r2SCAN0 gives alpha-BiB₃O₆ a bulk modulus of 55 GPa. Experimentally, it has a bulk modulus of 38 GPa (high-pressure powder XRD).